{"formula": "CaLaMgTaO₆", "sg": "Pc, #7", "xc": "DFT-r2SCAN", "electronic permittivity": 4.16, "ionic permittivity": 19.8, "refractive index": 2.04, "birefringence": 0.027, "reflectance below the gap": 0.117, "electronic polarisability [Å³ per formula unit]": 15.1}
{"formula": "Cu₂GaAlS₄", "sg": "I-4, #82", "xc": "DFT-r2SCAN", "electronic permittivity": 6.65, "ionic permittivity": 2.11, "refractive index": 2.58, "birefringence": 0.013, "reflectance below the gap": 0.195, "electronic polarisability [Å³ per formula unit]": 23.0}
{"formula": "Na₃Ca₃AlSb₄", "sg": "P6₃mc, #186", "xc": "DFT-HSE06", "electronic permittivity": 7.78, "refractive index": 2.79, "birefringence": 0.133, "reflectance below the gap": 0.223, "electronic polarisability [Å³ per formula unit]": 54.0}
{"formula": "Ba₆AsP₃", "sg": "R3, #146", "xc": "DFT-HSE06", "electronic permittivity": 6.25, "refractive index": 2.50, "birefringence": 0.135, "reflectance below the gap": 0.184, "electronic polarisability [Å³ per formula unit]": 62.9}
{"formula": "MgScON", "sg": "P4/mmm, #123", "xc": "DFT-r2SCAN", "electronic permittivity": 6.19, "ionic permittivity": 21.2, "refractive index": 2.49, "birefringence": 0.502, "reflectance below the gap": 0.182, "electronic polarisability [Å³ per formula unit]": 6.40}
{"formula": "SrB₂O₄", "sg": "P2₁/c, #14", "xc": "DFT-HSE06", "electronic permittivity": 2.84, "refractive index": 1.68, "birefringence": 0.016, "reflectance below the gap": 0.065, "electronic polarisability [Å³ per formula unit]": 6.39, "lab value": "SrB2O4 (Pbcn): refractive index = 1.66 (powder, at 589 nm, greatest principal value, grain immersion)"}
{"formula": "LuMn2O5", "sg": "Pbam", "xc": "DFT-HSE06", "electronic permittivity": 5.36, "refractive index": 2.32, "birefringence": 0.307, "reflectance below the gap": 0.158, "electronic polarisability [Å³ per formula unit]": 12.1}
{"formula": "NaErO₂", "sg": "C2/c, #15", "xc": "DFT-HSE06", "electronic permittivity": 3.27, "refractive index": 1.81, "birefringence": 0.083, "reflectance below the gap": 0.083, "electronic polarisability [Å³ per formula unit]": 5.39}
{"formula": "SrSn₃O₄", "sg": "P-62c, #190", "xc": "DFT-HSE06", "electronic permittivity": 5.54, "refractive index": 2.35, "birefringence": 0.097, "reflectance below the gap": 0.163, "electronic polarisability [Å³ per formula unit]": 20.9}
{"formula": "InAsO₄·H₂O", "sg": "P-1, #2", "xc": "DFT-r2SCAN", "electronic permittivity": 3.12, "ionic permittivity": 4.78, "refractive index": 1.77, "birefringence": 0.033, "reflectance below the gap": 0.077, "electronic polarisability [Å³ per formula unit]": 9.79}
{"formula": "Ag₂InGaTe₂Se₂", "sg": "C2, #5", "xc": "r2SCAN and r2SCAN+rVV10", "electronic permittivity": 8.92, "ionic permittivity": 2.73, "refractive index": 2.99, "birefringence": 0.021, "reflectance below the gap": 0.248, "electronic polarisability [Å³ per formula unit]": 39.9}
{"formula": "CuGaF₆", "sg": "R-3, #148", "xc": "DFT-HSE06", "electronic permittivity": 2.93, "refractive index": 1.71, "birefringence": 0.040, "reflectance below the gap": 0.069, "electronic polarisability [Å³ per formula unit]": 8.31}
{"formula": "Ba₂Mn₂Sb₂O", "sg": "P6₃/mmc, #194", "xc": "r2SCAN+rVV10 and PBEsol+U", "electronic permittivity": 10.1, "ionic permittivity": 6.20, "refractive index": 3.18, "birefringence": 0.442, "reflectance below the gap": 0.272, "electronic polarisability [Å³ per formula unit]": 34.1}
{"formula": "CrI₂", "sg": "C2/m, #12", "xc": "r2SCAN+U+rVV10 and HSE06", "electronic permittivity": 4.58, "ionic permittivity": 2.31, "refractive index": 2.14, "birefringence": 0.295, "reflectance below the gap": 0.132, "electronic polarisability [Å³ per formula unit]": 13.2}
{"formula": "AuScSnS₃", "sg": "Pnma, #62", "xc": "DFT-r2SCAN", "electronic permittivity": 11.3, "ionic permittivity": 13.8, "refractive index": 3.37, "birefringence": 0.192, "reflectance below the gap": 0.294, "electronic polarisability [Å³ per formula unit]": 24.8}
{"formula": "Y₂NiCoO₆", "sg": "P2₁/c, #14", "xc": "r2SCAN+U and HSE06", "electronic permittivity": 6.89, "ionic permittivity": 10.0, "refractive index": 2.62, "birefringence": 0.090, "reflectance below the gap": 0.201, "electronic polarisability [Å³ per formula unit]": 16.9}